DFT-PBE gives KNaP2O6 (R3) a volume of 11 Å³/atom.
DFT (LDA) gives Ge3Si3N8 (C2) an average electron effective mass of 0.44 m_e.
PET-OMat-S (machine-learned potential) predicts that Zr3Ge3N8 (R3) has a volume of 14 Å³/atom.
DFT-PBEsol predicts that MnFeCo2 (P2/m) (+2.4% biaxial strain in the (010) plane) has a volume of 11 Å³/atom.
HSE06@PBE gives m-hafnium dioxide (+2.4% biaxial strain in the (001) plane, other dimensions held) a calculated bandgap energy of 5.9 eV. In experiments on unstrained HfO2 (P21/c), the band gap is 5.9 eV.
GW (G0W0 from PBE) gives Al3PAs2 (I-4m2) (+1.2% uniaxial strain along [001]) a calculated direct band gap of 2.522 eV.
DFT-PBE predicts that YInGa2O6 (Cm) has a calculated bandgap energy of 2.0 eV.
DFT-PBEsol predicts that PbRu2SnO6 (P4/mmm) has a volume of 12 Å³/atom.
DFT-PBEsol gives CrTi5ZrN7 (I4mm) a net spin moment of 0.2 μ_B/atom.
DFT-HSE06 predicts that AuScSe2 (P3m1) has a calculated bandgap energy of 0.7 eV.
PET-OMat-S (machine-learned potential) gives HgBe4Te5 (I-4) a second-order elastic constant C44 of 38.68 GPa, a VRH Poisson's ratio of 0.257, a vL (polycrystal) of 3.958 km s⁻¹, a polycrystalline transverse sound velocity of 2.264 km s⁻¹ and a ΘD (elastic) of 256.2 K.
DFT-PBE gives Rb2Sn2O5 (P4/mmm) a second-order elastic constant C33 of 89.29 GPa, a second-order elastic constant C44 of 30.75 GPa and a VRH Poisson's ratio of 0.283.
DFT-PBEsol gives Ti2NbTa2C5 (R3m) (-0.75% uniaxial strain along [0001]) a volume of 11 Å³/atom.
DFT-PBEsol predicts that YLuAl2O6 (R3) has a volume of 11 Å³/atom.
DFT-PBEsol predicts that MgZn5O6 (R3) (+2% biaxial strain in the (0001) plane, other dimensions held) has an average nearest-neighbor distance of 2.000 Å, a d_min(O–first shell) of 1.998 Å and a longest O bond length in the first coordination shell of 2.018 Å.
DFT-PBEsol gives BaSrCr2O6 (Fm-3m) a volume of 11 Å³/atom.